DFT results

compound & symmetry & system & method & calculated minimum direct band gap [eV] & measured \\
\hline
monoclinic RbNaH2O2 & Pm & - & PBE+D3(BJ) & 2.661 & - \\
wurtzite InP & P6_3mc & - & GLLB-SC & 1.571 & InP (P63mc): band gap = 1.42 eV (nanostructure, 300 K, photoluminescence) \\
tetragonal KMgSb & P4/nmm & - & HSE06@PBE & 1.845 & - \\
tetragonal Sn2GaNbO6 & P4/mmm & - & HSE06@PBE & 2.350 & - \\
cubic PbTiO3 & - & started as Pmmm & AM05 & 1.613 & - \\
2H-GaCuO2 & P6_3/mmc & - & PBEsol & 1.659 & GaCuO2 (Pna21): band gap = 1.47 eV (powder, diffuse reflectance absorption edge) \\
anatase TiO2 & I4_1/amd & - & HSEsol & 3.860 & smallest direct gap = 3.98 eV (anatase, experiment quoted from earlier work) \\
hexagonal ordered ZnS0.5Se0.5 & P6_3mc & +3% biaxial strain in the (0001) plane, other dimensions held & PBE+D3(BJ) & 1.192 & - \\
trigonal CdHgZn6S8 & P3m1 & - & GLLB-SC & 1.938 & - \\
PbCdSSe & R3m & - & vdW-DF-C09 & 0.928 & - \\
hexagonal ordered W0.75Mo0.25S2 & P-6m2 & - & rev-vdW-DF2 & 1.463 & W0.75Mo0.25S2 (alloy, P63/mmc): optical gap = 1.9 eV (1 layer, reflectance contrast at room temperature) \\
Ba2ZrPbO6 & P4/mmm & - & r2SCAN+rVV10 & 0.907 & - \\
orthorhombic K2SbNbO6 & Pmm2 & -2% biaxial strain in the (100) plane & PBE0@PBE & 4.117 & - \\
orthorhombic GeSi2S6 & C222 & - & HSE06@PBE & 2.284 & - \\
Sn2S3Se & Imm2 & -2.4% uniaxial strain along [100] & GLLB-SC & 1.271 & - \\
ScNbO4 & Pmn21 & -1% uniaxial strain along [001] & PBE & 2.536 & unstrained ScNbO4 (monoclinic wolframite-type, P2/c): band gap = 4.8 eV (powder, UV-vis diffuse reflectance) \\
GaTe & - & sheet, +6% uniaxial strain in its plane, at right angles to a shortest lattice vector & HSE06@PBE & 1.748 & - \\
monoclinic AlCl3 & C2/m & -2.25% biaxial strain in the (001) plane, other dimensions held & HSE06@PBE & 6.643 & - \\
orthorhombic Si2CN4 & Aea2 & +2.4% biaxial strain in the (001) plane & HSE06@PBE & 5.784 & - \\
wurtzite SnC & P63mc & started as wurtzite & PBE & 0.802 & - \\
SnO2 & - & two-dimensional (2D) nanosheet & HSE06 & 4.957 & - \\
cubic AlGe2TaO6 & Fm-3m & at 6 GPa & PBE0@PBE & 3.783 & - \\
trigonal Ga2AlAs3 & P3m1 & P3m1 order with 17% unlike pairs & PW91 & 0.507 & - \\
monoclinic MgCdZn2S4 & Pm & +1.5% biaxial strain in the (001) plane & GLLB-SC & 3.380 & - \\
rutile MgF2 & - & on the lattice of CoF2 & HSE06 & 9.078 & unstrained MgF2 (P42/mnm): band gap = 12.2 eV \\
BN & P-6m2 & - & GFN1-xTB (tight binding) & 3.972 & BN (hexagonal layered, P63/mmc): smallest direct gap = 6.36 eV (film, 300 K, photocurrent excitation spectroscopy) \\
Pd2TeSeS2 & - & two-dimensional (2D) nanosheet, -1% biaxial strain in its plane & PBE0@PBE & 3.060 & - \\
monoclinic ordered PbS0.5Te0.5 & Pm & - & HSEsol & 0.779 & - \\
trigonal BAl5N5P & P3m1 & - & LDA & 1.611 & - \\
hexagonal ordered Ge0.5Si0.5O2 & P-6m2 & - & PBE0 & 7.002 & - \\
Si3N4 & Fd-3m & on the lattice of Ge3N4 & PBEsol & 2.685 & unstrained Si3N4 (γ, spinel, Fd-3m): band gap = 5.05 eV \\
CdHfO3 & R3c & on the lattice of ZnHfO3 & HSE06@PBE & 4.607 & - \\